* ZrCrAs2 in #164: DFT-r2SCAN crystal density 6.48 g/cm³, energy relative to the most stable decomposition products 15 meV atom⁻¹, cohesive energy 4.57 eV per atom, total density of states (TDOS) at EF 0.38 per eV per atom
* Sc2BiSe(10-14) surface in #166: r2SCAN+rVV10 electron work function 3.6 eV
* Ba2CdGa7 in #115: DFT-r2SCAN heat of formation -0.5 eV per atom
* CuGaTeS in #9: perturbation theory (r2SCAN) high-frequency dielectric constant used as input to AMSET 9.7
* Sr2ZnS3 in #62: r2SCAN+rVV10 crystal density 4.00 g/cm³, energy relative to the most stable decomposition products 28 meV atom⁻¹, cohesive energy 4.42 eV per atom
* Rh2FeSn in I4/mmm: r2SCAN+DMFT at 600 K with a fixed double counting change in resistivity ρ on lowering the assumed scattering rate from Γ to Γ/10 14 %, DMFT-calculated S²/ρ in the PM phase at 600 K 0.0 μW/(cm K²), paramagnetic DMFT electronic thermal conductivity at 600 K 12.4 W/mK
* ZnSnF4 in #2: DFT-HSE06 heat of formation -2.4 eV per atom
* Y5Co2Au in #140: DFT-r2SCAN crystal density 6.60 g/cm³, energy relative to the most stable decomposition products 36 meV atom⁻¹, cohesive energy 4.47 eV per atom, total density of states (TDOS) at EF 0.83 per eV per atom
* Mg5VN5 in #57: DFT-r2SCAN net magnetization 0.0 μB/atom
* Th2Hg3Sn3 in #47, spin-orbit: if heavy: the bands' velocities (r2SCAN, with PBEsol's spin-orbit correction) intraband plasma energy at the r2SCAN level 4.98 eV
* vanadium dioxide(M1) in #14, non-spin-polarized: DFT-r2SCAN cell volume per atom 10 Å^3/atom; vs experiment: VO2 (P21/c): volume = 9.79 Å³/atom (diffraction)
* Pd7InGa2 in I4/mmm, (103) surface: r2SCAN+rVV10 electron work function 4.7 eV
* BiSb2Te3 in #164: Boltzmann equation in r2SCAN+rVV10 off-diagonal share of the lattice thermal conductivity at 300 K from r2SCAN Boltzmann transport 9.75 %, mean relative phonon linewidth at 300 K (dispersion-corrected r2SCAN) 2.3 %
* SrAu3Ga4 in #123: DFT-r2SCAN cell volume per atom 21 Å^3/atom
* MgHgTe2 in P-4m2: r2SCAN+rVV10 Debye velocity vD 1.66 km/s, fastest elastic wave speed in any crystal direction 3.35 km/s, minimum acoustic velocity v_min over all propagation directions 1.13 km/s, Zac (polycrystalline) 18.4 MRayl, κ_min (Cahill, 300 K) 0.32 W/mK
* Te4O9 in #148: Meep, on r2SCAN+rVV10 with the gap of HSE06 zone efficiency of a planar lens at 532 nm 39.9 %
* HoFe4Ge2 in #136: DFT-r2SCAN compression modulus 127 GPa
* AgIn5S8 in F-43m: perturbation theory (r2SCAN) high-frequency dielectric constant used as input to AMSET 7.1
* Ru3Rh7 in C2/m: DFT-r2SCAN crystal density 12.45 g/cm³, energy relative to the most stable decomposition products 34 meV atom⁻¹, cohesive energy 5.67 eV per atom, total density of states (TDOS) at EF 1.07 per eV per atom
* GaSiO3 in I41/a: DFT-r2SCAN cell volume per atom 16 Å^3/atom
* CaCdSeS in #156: r2SCAN+rVV10 computed lowest direct bandgap 1.19 eV
* indium(I) sulfide(10-11) surface in #166: r2SCAN+rVV10 specific surface energy 0.3 J/m2
* TiWNi6 in P-6m2: DFT-r2SCAN spin polarization of the current (negative for minority spin) 0.00 %, smallest principal value of the plasma frequency tensor 3.15 eV, intraband plasma frequency maximised over crystal directions 3.17 eV, product of bulk resistivity and electron mean free path 17.9 10⁻¹⁶ Ω m², (ρλ)_min (best transport axis) 16.7 10⁻¹⁶ Ω m², highest ρλ among the transport axes 18.6 10⁻¹⁶ Ω m²
* HgIn6Te4 in #2: r2SCAN+rVV10 rigidity modulus 12 GPa, elastic modulus (E) 32 GPa
* Ga2BiP in #122: r2SCAN+rVV10 crystal density 6.30 g/cm³, energy relative to the most stable decomposition products 57 meV atom⁻¹, cohesive energy 3.24 eV per atom
* BaY2Te4 in #62: DFT-r2SCAN cell volume per atom 36 Å^3/atom; vs experiment: volume = 34.95 Å³/atom (diffraction)
* Pd3AgBi(11-3) surface in #11: r2SCAN+rVV10 electron work function 4.6 eV
* Ba3Ga4O9 in #2: r2SCAN+rVV10 crystal density 5.25 g/cm³, energy relative to the most stable decomposition products -10 meV atom⁻¹, cohesive energy 5.35 eV per atom
* GaAl2As3 in #9: DFT-r2SCAN rigidity modulus 46 GPa, elastic modulus (E) 114 GPa
* AgCdF3 in #161: r2SCAN+rVV10 computed lowest direct bandgap 1.57 eV
* NaLaTa2O7 in #119: DFT-r2SCAN rigidity modulus 46 GPa, elastic modulus (E) 118 GPa
* MgAg2In in #225: DFT-r2SCAN rigidity modulus 27 GPa, elastic modulus (E) 73 GPa